Calculated properties

When wurtzite SiGe in P63mc is calculated with PBE, the volume is 21.9 Å³/atom.
When ZrSi2O6 in C222 is calculated with PET-OMat-S (machine-learned potential), the volume is 17.4 Å³/atom.
When Mg2SiGeN4 in Pc (-0.75% (010) biaxial strain) is calculated with PBE+D3, the volume is 11.4 Å³/atom.
When the Cu-Al compound Cu2Al3 in Immm (+1.6% axial strain in the [100] direction) is calculated with EAM (force field), the volume is 13.3 Å³/atom.
We ran GFN1-xTB (tight binding) on ruthenium oxide (RuO2) in P42/mnm (+2.4% (001) biaxial strain) and found that its volume is 10.9 Å³/atom. Measurements on unstrained RuO2 (P42/mnm) find a volume of 10.46 Å³/atom (diffraction).
We ran PBE on Si11C in Pm (+0.5% (001) biaxial strain) and found that its volume is 18.7 Å³/atom.
We ran PBE+D3(BJ) on the lithium scandium bromide LiScBr4 in Cmmm and found that its volume is 26.6 Å³/atom.
We ran rigid-ion Morse (force field) on zirconium titanate (ZrTiO4) in C2/m (-1% (001) biaxial strain) and found that its volume is 12.7 Å³/atom.
When Hg6S2Se3Te in P3m1 (-2% (0001) biaxial strain) is calculated with r²SCAN, the volume is 28.7 Å³/atom.
When SnSiO4 in P2 (external pressure of 1.5 GPa) is calculated with rigid-ion Morse (force field), the volume is 13.9 Å³/atom.
We ran PBEsol on NbN in Fm-3m and found that its volume is 10.6 Å³/atom. Experimentally, it has a volume of 10.57 Å³/atom (diffraction).
When the tantalum hafnium silicide TaHfSi2 in Pmmn is calculated with PBEsol, the volume is 16.4 Å³/atom.